Calculated properties

## ordered Si0.5Ge0.5 (Imm2), under biaxial strain of +1% in the (010) plane, other dimensions fixed
DFT-r2SCAN results
hole mass (harmonic mean over directions): 0.152 m_e

## vesignieite (BaH2Cu3V2O10) (C2/m)
DFT-r2SCAN results
calculated band gap: 0.00 eV

## ZnO (P42/mnm)
DFT-PBE results
remark: doubtful
mean electronic relative permittivity: 5.210
long-wavelength refractive index (mean over directions): 2.283
measured: ZnO (P63mc): electronic permittivity 3.7 (optical frequencies); ZnO (zincite, P63mc): refractive index 2.013 (at 589 nm)

## InAl4N5 (R-3m)
DFT-PBEsol results
formation energy: -1.00 eV/atom

## Sr2TiMnO6 (Fm-3m), +1.2% (001) biaxial strain
DFT (LDA) results
largest spin moment on one atom: 2.509 μB
energy relative to the unstrained cell: 3.792 meV/atom
mean in-plane stress, positive in tension: 4.831 GPa

## K2WCl6 (Fm-3m)
DFT-PBE results
density: 3.163 g/cm³
mean distance to the nearest neighbour: 2.638 Å
lattice constant a: 9.990 Å
mean distance from the K site to its 12 nearest neighbours: 3.534 Å
measured: a = 9.88 Å (K2PtCl6 type)

## ScGa2AlN4 (P-42m)
DFT-PBEsol results
bulk modulus: 176 GPa

## Co2AgAl3 (Cm), 4.5 GPa
DFT-PBEsol results
volume: 12.8 Å³/atom

## Na3Li2FeF8 (R-3m)
PBE+U results
net magnetic moment: 0.36 μB/atom

## Sn (P4/nmm)
PBE+D3(BJ) results
density of states within about 0.4 eV of the Fermi level: 0.555 states/eV per atom

## tetragonal BiOBr (P4/nmm)
PBE+D3(BJ) results
volume: 21.0 Å³/atom
measured: volume 20.64 Å³/atom (diffraction)

## NiPt (R-3m)
DFT-r2SCAN results
density of states within about 0.2 eV of the Fermi level: 0.635 states/eV per atom
mean Fermi velocity: 5.427 10⁵ m/s
spin polarisation near the Fermi level: -44.10 %
largest spin moment on one atom: 0.974 μB
measured: Ni0.5Pt0.5 (alloy, Fm-3m): ordered moment 0.28 μB (for Ni, magnetic diffuse neutron scattering)